First-principles data

Crystal, Symmetry, System, observed, Functional, Result
Sr₂MnO₃Cl, "P4/nmm, #129", -, -, PBE+U, theoretical density 4.53 g/cm³; N(E_F) 0.14 per eV per atom
MgPo, F-43m, "temperature: 300, mass of: Mg, mass: 112.4", -, "Boltzmann equation in r²SCAN, with Mg's mass set to 112.4", "wave-like tunneling fraction of the lattice thermal conductivity at 300 K from the Boltzmann transport equation in r2SCAN with the mass of one element altered 1 %; r2SCAN BTE 4ph share of heat-carrying phonon scattering at T = 300 K with mass substitution on one element 32 %; κ-weighted median phonon MFP at 300 K with mass substitution on one element (Boltzmann transport, r2SCAN meta-GGA) 232.8 nm; κ_ph,a (300 K, r2SCAN BTE, modified mass for one atomic species) 7.59 W/mK; b-direction κ_ph at 300 K from the Peierls–Boltzmann equation at the r²SCAN level, with one element assigned a different atomic mass 7.59 W/mK; κ_L along c at 300 K (r2SCAN BTE, mass of one atomic species changed) 7.59 W/mK"
potassium sodium chromium oxide (KNaCrO₄), "P3m1, #156", -, -, r2SCAN, magnetization M 0.00 μB/atom
Nb₃CAs, "Pnma, #62", -, -, r2SCAN, E_form -0.66 eV per atom
iron molybdenum oxide (Fe₂Mo₂O₉), "I4/m, #87", -, -, r²SCAN+U, E_form -1.77 eV per atom
SnGeS2, P21/c, -, -, G₀W₀@r²SCAN, G0W0-corrected r2SCAN minimum direct band gap 1.91 eV; direct QP gap minus fundamental QP gap (G_0W_0 from r2SCAN) 0.12 eV
BaTa₂Se₃S, "Cmm2, #35", -, -, r²SCAN+rVV10, theoretical density 7.59 g/cm³; decomposition energy (negative if stable) 29 meV per atom; E_coh 5.69 eV per atom
V₂O₂(OH)₃, "Cm, #8", -, -, r2SCAN, largest atomic magnetic moment 1.10 Bohr magnetons; net magnetization 0.00 T; E(lowest non-FM order) − E(FM) -7 meV per magnetic atom
copper chromium chloride (Cu₂CrCl₅), "Cm, #8", -, -, PBE, theoretical density 3.40 g/cm³; decomposition energy (negative if stable) 42 meV per atom; E_coh 3.07 eV per atom
UNCl₃, "Cmcm, #63", -, -, r²SCAN+rVV10, magnetization M 0.00 μB/atom
CaCdGe, P-62m, -, -, r2SCAN, magnetization M 0.00 μB/atom
SiPN₃, "Cc, #9", -, -, PBE, theoretical smallest direct gap 4.21 eV
strontium beryllium phosphide (SrBe₂P₂), "I4/mcm, #140", -, -, HSEsol, mean atomic volume 19.1 Å³/atom
KB₄F₁₃, "P1, #1", -, -, r2SCAN, theoretical density 2.29 g/cm³; E_coh 5.14 eV per atom
vacancy-ordered double perovskite K₂PdBr₆, -, -, -, rev-vdW-DF2, mean atomic volume 29.7 Å³/atom
copper niobium iodide (CuNbI₆), "P2/m, #10", -, -, HSE06, theoretical smallest direct gap 0.54 eV
PtIn intermetallic, "P6/mmm, #191", -, -, r2SCAN, E_form -0.61 eV per atom
CeBr3, P63/m, -, -, HSE06, theoretical smallest direct gap 4.36 eV
Na2S, Pnma, -, -, HSE06, theoretical smallest direct gap 3.28 eV
hexagonal Ni₂In, "P6₃/mmc, #194", -, -, PBE, theoretical band gap 0.00 eV
KMn4AsSe3, Amm2, -, -, r²SCAN+rVV10, theoretical density 4.01 g/cm³; decomposition energy (negative if stable) 46 meV per atom; E_coh 3.75 eV per atom
potassium magnesium nickel hydride (KMg₂NiH₈), "P3̄m1, #164", -, -, r2SCAN, E_form -0.19 eV per atom
ScNbPd2Sn2, I-42d, -, -, r2SCAN, theoretical density 7.90 g/cm³; decomposition energy (negative if stable) -13 meV per atom; E_coh 4.87 eV per atom
ZnSO₄, "C222₁, #20", -, -, PBE, magnetization M 0.00 μB/atom
ruthenium bismuth iodide (RuBi₄I₂), "I4/m, #87", -, -, r²SCAN+rVV10, theoretical density 8.25 g/cm³; decomposition energy (negative if stable) -23 meV per atom; E_coh 3.05 eV per atom
Na₂MoSiF₆, "Fm3̄m, #225", -, -, r²SCAN+U, mean atomic volume 17.5 Å³/atom
silver iron fluoride (AgFeF₃), "Cmmm, #65", -, -, r²SCAN+U, largest atomic magnetic moment 3.46 Bohr magnetons; net magnetization 0.00 T; Fermi-level spin polarization magnitude 0.0 %; E(lowest non-FM order) − E(FM) -41 meV per magnetic atom
chromium molybdenum oxide (CrMoO₄), "Cm, #8", -, -, r²SCAN+U, magnetization M 0.67 μB/atom
calcium iron oxide (CaFeO₃), "P2₁/m, #11", "double counting: following, kelvin: 600", -, PBEsol+DMFT at 600 K, magnetic-ion contribution to the states at the poorer edge of that gap 42 %
Ca₂MnNi₆ intermetallic, "Imm2, #44", -, -, r2SCAN, theoretical band gap 0.00 eV
K2ZnTe2, P-4m2, -, "K2ZnTe2 (Ibam): band gap 3.0 eV (powder, optical)", HSE06, theoretical smallest direct gap 1.48 eV
potassium gold arsenide (K₅AuAs₂), "P6₃/mmc, #194", -, -, HSE06, theoretical smallest direct gap 1.10 eV; theoretical E_g^SOC 1.00 eV